Calculated properties

Formula & Space group & Method & Remark & Result & measured \\
\hline
Ni$_{13}$Li$_6$Si$_6$O$_{32}$ & #12 & r²SCAN+U & the magnetic order is undecided & maximum local moment m$_{max}$ 1.65 μ_B; magnetization 0.41 T; absolute DOS spin polarization at E$_F$ 100 % & - \\
CuNiLi$_4$N$_2$ & #191 & r2SCAN & - & volume per atom 10.7 Å3/atom & - \\
Ba2NiTaO6 & Fm-3m & r²SCAN+U & - & degree of spin polarisation of a current flowing in the best direction 0.0 %; maximal altermagnetic spin-splitting energy 0.00 eV; mean altermagnetic band splitting 0.000 eV & - \\
NbLi$_2$KO$_4$ & #9 & r²SCANh & - & volume per atom 13.5 Å3/atom & - \\
KH$_4$F$_5$ & #89 & r²SCAN+rVV10 & - & volume per atom 12.5 Å3/atom & - \\
Al$_8$Ni$_4$Co & #166 & r2SCAN & - & volume per atom 13.8 Å3/atom & - \\
Ca3SbBr6 & P-3m1 & r²SCAN+rVV10 & - & crystallographic density D$_x$ 3.67 g/cm3; ΔE vs. competing phases 12 meV/atom; cohesive energy E$_c$ 3.89 eV per atom & - \\
Li2WS4 & P-42c & r2SCAN & - & crystallographic density D$_x$ 2.53 g/cm3; ΔE vs. competing phases 70 meV/atom; cohesive energy E$_c$ 4.24 eV per atom & - \\
PdTlBr$_3$ & #63 & r²SCAN+rVV10 & - & formation energy -0.60 eV per atom & - \\
PtV$_2$N & #194 & r2SCAN & - & compression modulus 234 GPa & - \\
Sc2Zr3AgSb3 & P63/mcm & PBE & - & magnetization M 0.00 μB/atom & - \\
thiogallate-type cadmium aluminum selenide & - & r2SCAN & - & volume per atom 26.1 Å3/atom & volume = 25.20 Å³/atom (diffraction) \\
CdSeO3 & Pnma & r2SCAN & - & formation energy -1.12 eV per atom & CdSeO3 (phase not stated): formation enthalpy = -585.1 kJ/mol (single crystal, 298.15 K, mean for alpha and beta polymorphs, solution calorimetry) \\
Fe$_8$Ti$_7$Ce & #221 & r2SCAN & - & maximum local moment m$_{max}$ 1.97 μ_B; magnetization 0.28 T; absolute DOS spin polarization at E$_F$ 34 % & - \\
Ba3Hf2O7 & I4/mmm & an optimally tuned hybrid (PBE-based) & - & optimally tuned α$_{SR}$ 24.8 %; second central moment of the Wannier function used in the tuning procedure 1.73 Å² & - \\
UMnPO & P4/nmm & r²SCAN+rVV10 & - & formation energy -1.96 eV per atom & - \\
Ca3CdPb2 & P-3m1 & r2SCAN & - & volume per atom 29.0 Å3/atom & - \\
Ca2La4Bi3 & I4/mmm & r2SCAN & - & maximum local moment m$_{max}$ 0.30 μ_B; magnetization 0.00 T; absolute DOS spin polarization at E$_F$ 0.0 % & - \\
KTcO(PO4) & C2/m & r2SCAN & - & magnetization M 0.00 μB/atom & - \\
Zn$_4$KAsP$_2$ & #123 & r²SCANh & - & computed smallest direct band-gap energy E$_g$,dir 1.14 eV; crystallographic density D$_x$ 4.38 g/cm3; ΔE vs. competing phases 24 meV/atom & - \\
SeOBr$_2$ (selenium oxybromide) & #31 & r²SCAN+D4 & - & lattice energy 68.6 kJ mol⁻¹; E$_{latt}$ (no dispersion correction) 39.9 kJ mol⁻¹ & - \\
InFeF$_6$ & #148 & r²SCAN+U & - & crystallographic density D$_x$ 4.35 g/cm3; ΔE vs. competing phases 7 meV/atom & - \\
Na2Nb4O11 & P1 & r2SCAN & - & volume per atom 12.2 Å3/atom & Na2Nb4O11 (C2/c): volume = 12.01 Å³/atom (diffraction) \\
CrNaTe & #129 & r2SCAN & - & crystallographic density D$_x$ 4.56 g/cm3; ΔE vs. competing phases 129 meV/atom; cohesive energy E$_c$ 2.87 eV per atom & - \\